Mg<sub>2</sub>Cd<sub>2</sub>Se<sub>3</sub>Te in Cm, #8, neutral V<sub>Se</sub> center (next to 1 Cd and 3 Mg), 32 atoms/cell by HISS+SOC -> calculated maximum gap around the Fermi energy 2.485 eV, calculated E<sub>LUMO</sub> − E<sub>HOMO</sub> 2.485 eV
chromium triiodide, isolated sheet by PBEsol -> calculated maximum gap around the Fermi energy 1.282 eV, calculated E<sub>LUMO</sub> − E<sub>HOMO</sub> 1.282 eV
Cd<sub>4</sub>GeSe<sub>6</sub> in Cc, #9, P<sub>Se</sub> center (site 1 of 6), on 1 of 24 sublattice sites by HSE06 -> calculated maximum gap around the Fermi energy 1.426 eV, calculated E<sub>LUMO</sub> − E<sub>HOMO</sub> 1.426 eV, net spin magnetisation per cell 1 Bohr magnetons, largest local magnetic moment (spin contribution) 0.424 Bohr magnetons [measured: undoped Cd4GeSe6 (Cc): band gap = 1.77 eV (single crystal, direct, photocurrent quantum yield spectra)]
rubidium potassium iodide (RbK₂I₃) in Immm, Sr_K, substitution level 1/10 by HSE06 -> calculated maximum gap around the Fermi energy 4.601 eV, calculated E<sub>LUMO</sub> − E<sub>HOMO</sub> 0.000 eV
Li<sub>2</sub>CdSiO<sub>4</sub> in Pmn2<sub>1</sub>, #31, Bi<sub>Si</sub> center, on 1 of 4 sublattice sites by r2SCANh -> calculated maximum gap around the Fermi energy 1.318 eV, calculated E<sub>LUMO</sub> − E<sub>HOMO</sub> 1.167 eV, net spin magnetisation per cell 1 Bohr magnetons, largest local magnetic moment (spin contribution) 0.239 Bohr magnetons
B7P4AsSb2 in Cm by HSE06 -> calculated maximum gap around the Fermi energy 1.354 eV, calculated E<sub>LUMO</sub> − E<sub>HOMO</sub> 1.354 eV
ScSb3Se6 in Cm, neutral Sb vacancy (site 1 of 3), 30-atom cell by HSE06+D3(BJ) -> calculated maximum gap around the Fermi energy 0.603 eV, calculated E<sub>LUMO</sub> − E<sub>HOMO</sub> 0.000 eV
BaSr<sub>4</sub>O<sub>5</sub> in C2/m, #12 by PBEsol -> calculated maximum gap around the Fermi energy 2.843 eV, calculated E<sub>LUMO</sub> − E<sub>HOMO</sub> 2.843 eV
YSc<sub>2</sub>N<sub>3</sub> in Cmcm, #63, C<sub>N</sub> center (next to 4 Sc and 1 Y), on 1 of 18 sublattice sites by r2SCAN+SOC -> calculated maximum gap around the Fermi energy 0.742 eV, calculated E<sub>LUMO</sub> − E<sub>HOMO</sub> 0.000 eV
InNiF<sub>6</sub> in R-3, #148 by r²SCAN (remark: doubtful) -> calculated maximum gap around the Fermi energy 1.504 eV, calculated E<sub>LUMO</sub> − E<sub>HOMO</sub> 0.860 eV
boron nitride in P-6m2, #187, neutral V<sub>N</sub> center (site 1 of 2), 48 atoms/cell by TM -> calculated maximum gap around the Fermi energy 2.284 eV, calculated E<sub>LUMO</sub> − E<sub>HOMO</sub> 0.097 eV [measured: undoped BN (P-6m2): optical gap = 6.04 eV (deep-UV cryogenic micro-photoluminescence of the exciton)]
YGaAl<sub>6</sub>N<sub>8</sub> in P-42m, #111 by RS-DDH -> calculated maximum gap around the Fermi energy 4.359 eV, calculated E<sub>LUMO</sub> − E<sub>HOMO</sub> 4.359 eV
Ga<sub>4</sub>NAs<sub>2</sub>Sb in I-42m, #121, O<sub>N</sub> center, on 1 of 4 sublattice sites by HSE06 -> calculated maximum gap around the Fermi energy 0.634 eV, calculated E<sub>LUMO</sub> − E<sub>HOMO</sub> 0.000 eV
Ga5AlP5As in P3m1 by MGGAC -> calculated maximum gap around the Fermi energy 1.952 eV, calculated E<sub>LUMO</sub> − E<sub>HOMO</sub> 1.952 eV
Na<sub>2</sub>CaSnBr<sub>6</sub> in R3, #146, Hg<sub>Na</sub> center (site 2 of 2), on 1 of 6 sublattice sites by r²SCAN -> calculated maximum gap around the Fermi energy 2.142 eV, calculated E<sub>LUMO</sub> − E<sub>HOMO</sub> 0.552 eV
CsGaSe2 in C2/c, neutral Cs vacancy, 32-atom cell by r²SCAN -> calculated maximum gap around the Fermi energy 3.029 eV, calculated E<sub>LUMO</sub> − E<sub>HOMO</sub> 0.000 eV
SrAuO<sub>2</sub> in C2/m, #12, P<sub>O</sub> center (4-fold site), on 1 of 12 sublattice sites by HSE06 -> calculated maximum gap around the Fermi energy 1.381 eV, calculated E<sub>LUMO</sub> − E<sub>HOMO</sub> 1.381 eV, net spin magnetisation per cell 1 Bohr magnetons, largest local magnetic moment (spin contribution) 0.384 Bohr magnetons
MgPb<sub>3</sub>Sn<sub>2</sub>Se<sub>6</sub> in P3m1, #156 by r²SCAN -> calculated maximum gap around the Fermi energy 0.206 eV, calculated E<sub>LUMO</sub> − E<sub>HOMO</sub> 0.206 eV
Zn<sub>2</sub>GeSiN<sub>4</sub> in Pm, #6 by HSE06 -> calculated maximum gap around the Fermi energy 2.118 eV, calculated E<sub>LUMO</sub> − E<sub>HOMO</sub> 2.118 eV
Sn<sub>2</sub>GeSi<sub>3</sub>N<sub>8</sub> in R3m, #160, neutral V<sub>Sn</sub> center (4-fold site), 28 atoms/cell by HSE06 (remark: doubtful: the moment doesn't fit the electron count, so bands are partly filled on this k-mesh) -> calculated maximum gap around the Fermi energy 0.542 eV, calculated E<sub>LUMO</sub> − E<sub>HOMO</sub> 0.000 eV, net spin magnetisation per cell 1.5 Bohr magnetons, largest local magnetic moment (spin contribution) 0.565 Bohr magnetons
chalcopyrite CdSiSb<sub>2</sub>, vanadium incorporated on the Si sublattice, on 1 of 8 sublattice sites by r2SCAN+D3(BJ)-ATM (remark: doubtful: the moment doesn't fit the electron count, so bands are partly filled on this k-mesh) -> calculated maximum gap around the Fermi energy 0.384 eV, calculated E<sub>LUMO</sub> − E<sub>HOMO</sub> 0.000 eV
CsAlCl4 in Pnma by DD-RSH-CAM -> calculated maximum gap around the Fermi energy 9.497 eV, calculated E<sub>LUMO</sub> − E<sub>HOMO</sub> 9.497 eV
K<sub>2</sub>CaMgAs<sub>2</sub> in P-4m2, #115, Sn<sub>As</sub> center, on 1 of 8 sublattice sites by DD-r2SCANH (remark: doubtful) -> calculated maximum gap around the Fermi energy 1.274 eV
Tl4SiS4 in Cc, Cd substituting for Tl (site 1 of 4), 6.25% Cd by HSE06 -> calculated maximum gap around the Fermi energy 1.154 eV, calculated E<sub>LUMO</sub> − E<sub>HOMO</sub> 0.725 eV, net spin magnetisation per cell 1 Bohr magnetons, largest local magnetic moment (spin contribution) 0.159 Bohr magnetons [measured: undoped Tl4SiS4 (phase not stated): band gap = 2.2 eV]